Simulation summary

Compound; Space group; System; Theory; Result; expt.
CoPd3; P4/mmm, no. 123; -; PBEsol; average volume per atom 14 A^3/atom; -
w-boron nitride; P6_3mc, no. 186; +1% biaxial strain in (11-20), no Poisson relaxation; TASK; calculated band gap Eg 6.3 eV; unstrained BN (hexagonal layered, P63/mmc): band gap 6.08 eV (two-photon excitation spectroscopy)
C2Nb3; C2/m, no. 12; -; SCAN; calculated band gap Eg 0.0 eV; -
LiAlO2; I-42d; on the lattice of LiGaO2; HSE06+BSE; "lowest direct exciton binding energy 1.096 eV; first bright exciton energy EX 5.711 eV; RI at 589 nm (incl. excitons) 1.729"; unstrained LiAlO2 (phase not stated): refractive index 1.6223 (at 589 nm, middle principal value)